Computed values

We ran HSE12s on O2 Ti3 V1 Zr2 (space group Imm2) (ε_[010] = -3.6%, uniaxial) and found that its volume is 13.8 Å^3/atom.

When C7 Si6 Sn1 (space group I-4m2) is calculated with GFN1-xTB (tight binding), the volume is 11.5 Å^3/atom.

When Al1 B2 N3 (space group Cmc21) (at 12 GPa) is calculated with optB88-vdW, the volume is 7.1 Å^3/atom.

When BaBiAsO6 (space group P312) is calculated with r2SCAN+D3(BJ)-ATM, the volume is 15.4 Å^3/atom.

We ran rVV10 on At4 La3 Se3 Te1 Y1 (space group Cm) and found that its volume is 39.4 Å^3/atom.

When Se2 Te3 Zn5 (space group R3m) is calculated with Stillinger-Weber (force field), the volume is 26.1 Å^3/atom.

We ran PBE0-1/3 on F6 Ni1 Zr1 (space group Fm-3m) and found that its volume is 16.0 Å^3/atom.

We ran r2SCAN on Cr5 Ga2 Hf1 (space group P-4m2) and found that its volume is 13.2 Å^3/atom.

When cubic Laves phase LaRh2 is calculated with PBEsol, the volume is 18.1 Å^3/atom. Experimentally, LaRh2 (Fd-3m) has a volume of 18.63 Å³/atom (diffraction).

We ran HISS+SOC on As1 Bi1 P1 Sb1 Ti4 (space group P2/m) and found that its volume is 18.6 Å^3/atom.

We ran r2SCAN+D4 on C1 N4 Si2 (space group Aea2) (-0.5% biaxial strain parallel to (001)) and found that its volume is 13.0 Å^3/atom.

When SrCu4Ag (space group F-43m) is calculated with PET-MAD-S 1.6 (machine-learned potential), the volume is 16.0 Å^3/atom.